DFT results

Within r²SCAN+SOC, Ti₄AuSiN₂ in #187 is found to have a mean density of states in a window of roughly ±0.2 eV centred on EF of 0.431 states/eV per atom.

Within PET-OMAD-S (machine-learned potential), Hf₃MoRu₂ in #123 (remark: without LO-TO splitting) is found to have a top zone-centre optical mode of 220 1/cm.

Within PBEsol, LiTiRhGe in #216 is found to have a mean atomic volume of 13.4 Å³/atom.

SrFeN in P4/nmm was studied in HSE06, where its mean density of states in a window of roughly ±0.2 eV centred on EF equals 0.135 states/eV per atom, its spin polarization ratio near the Fermi energy equals 11.82 % and its largest local magnetic moment (spin contribution) equals 3.066 μ_B.

Ba₂YAuO₆ in #225 was studied in PBEsol, where its bulk modulus B0 equals 143 GPa.

As measured, unstrained PbNb2O6 (R3m) has a volume of 13.62 Å³/atom (diffraction). lead metaniobate in #12 ((001) biaxial strain, ε = +1.5%) was studied in r2SCAN, where its mean atomic volume equals 15.1 Å³/atom.

InB₃P₃As in #156 was studied in HSE06, where its calculated band-gap energy equals 0.00 eV.

ZrAlB₄ in #51 (2/2 superlattice) was studied in r2SCAN, where its electron-phonon coupling strength λ equals 0.337 and its electronic MFP λe (T = 300 K) equals 13.97 nm.

Nb4VC2N3 in P-6m2 was studied in AM05, where its mean density of states in a window of roughly ±0.2 eV centred on EF equals 0.488 states/eV per atom.

Within r2SCAN, In₅N₄P in #160 (uniaxial strain ε = -1.5% along [0001]) is found to have an average strain perpendicular to the loading direction of 0.404 %.

AgPt₂Zn in #119 was studied in PBEsol, where its formation enthalpy equals -0.16 eV atom⁻¹.

Within r²SCAN+SOC, Mg₂PdAl in #194 is found to have a mean density of states in a window of roughly ±0.2 eV centred on EF of 0.301 states/eV per atom.

NbFeAs in #216 was studied in r2SCAN, where its hole effective mass mh* harmonically averaged over directions equals 0.889 m_e.

Within GFN1-xTB (tight binding), GeBi2Te4 in R-3m (+0.75% uniaxial strain along [1-100]) is found to have a strain energy per atom of 0.206 meV atom⁻¹ and a uniaxial tensile stress (negative in compression) of 0.337 GPa.

K₃TeH in #221 was studied in PET-OMat-S+D3(BJ) (machine-learned potential), where its formation enthalpy equals -0.77 eV atom⁻¹.

VGa in #63 was studied in GAM, where its lowest zone-centre optic mode frequency (negative when imaginary) equals 50.35 1/cm.